Calculated properties

[r²SCAN+D3(BJ)] WMoS2Se2 (space group Cm), two-dimensional crystal, 1-layer: electron affinity = 4.0 eV
[HSE06] SnGeBi2Sb2Te8, two-dimensional crystal (remark: doubtful): electron affinity = 4.2 eV
[PBEsol] In2PAs(100) surface (space group Pmn2_1), 4.3 Å thin film: electron affinity = 3.6 eV
[r²SCAN+D3(BJ)] In2SeS (space group R3m), sheet, 1 layer (remark: doubtful): electron affinity = 4.4 eV
[SCAN] SrS (strontium sulfide), (110)-oriented slab, approximately 8 Å thick, with Sn on the outermost Sr sites: electron affinity = 4.2 eV
[PBE+D3(BJ)] HgZnBiBr(11-20) surface (space group P3m1), 4.7 Å thin film: electron affinity = 3.8 eV
[r2SCAN] PbCdSeTe(11-20) surface (space group R3m), 6.4 Å thin film: electron affinity = 3.2 eV
[PBEsol] HfO2 (hafnia) (space group P4_2/nmc), (100) facet, 10.8 Å thin film: electron affinity = 2.0 eV [measured: HfO2 (phase not stated): electron affinity 2.7 eV]
[PBEsol] BiSbTe3 (space group R3m), sheet, 1 layer: electron affinity = 4.3 eV
[RPBE] CuInTe2 (space group I-42d), (110) surface, 8.7 Å film: electron affinity = 3.9 eV
[HSE06@PBE] rock salt sodium bromide(001) surface, 9.1 Å thin film: electron affinity = 1.9 eV [measured: NaBr (Fm-3m): electron affinity 0.4 eV (experimental parameter quoted from the review by Poole et al.)]
[PW91] Li2CuAlAs2 (space group R3m), (11-20) surface, 8.3 Å film: electron affinity = 3.4 eV
[HSE06@PBE] Ta2O5 (tantala) (space group Cmmm), (010) facet, 19.5 Å thin film: electron affinity = 4.0 eV [measured: Ta2O5 (phase not stated): electron affinity 3.3 eV]
[PBE0@PBE] moganite (silica), (001) facet, 3.4 Å thin film: electron affinity = 2.6 eV [measured: SiO2 (phase not stated): electron affinity 0.9 eV]
[PBEsol] InAlO3(100) surface (space group C2/m), 12.6 Å thin film: electron affinity = 4.2 eV
[r2SCAN] Al3NPAs(11-20) surface (space group P3m1), 7.3 Å thin film: electron affinity = 3.8 eV